low quartz (silicon(IV) oxide) (-1.2% strain applied along the [0001] axis) was studied in PBE+D3, where its energy relative to the unstrained cell equals 0.604 meV/atom and its uniaxial stress, positive in tension equals -1.285 GPa. In the lab, Pb0.5Sn0.5Te (alloy, cubic rocksalt, Fm-3m) shows a highest zone-centre phonon of 29.04 cm⁻¹ (5 K, inelastic neutron scattering). tetragonal PbSnTe2 [No. 129] was studied in DFT-LDA (remark: without LO-TO splitting), where its top optical phonon equals 104 cm⁻¹. Within HSE06@PBE, GeSi5N8 [I-4] (+2% biaxial strain in the (110) plane) is found to have a theoretical band gap of 4.87 eV. Experimentally, Si0.5Ge0.5 (diamond-type random alloy, Fd-3m) has a highest zone-centre phonon of 490 cm⁻¹ (film, 300 K, Raman scattering). wurtzite SiGe [No. 186] (biaxially strained by +3.6% in the (0001) plane) was studied in r²SCAN (remark: without LO-TO splitting), where its top optical phonon equals 402 cm⁻¹.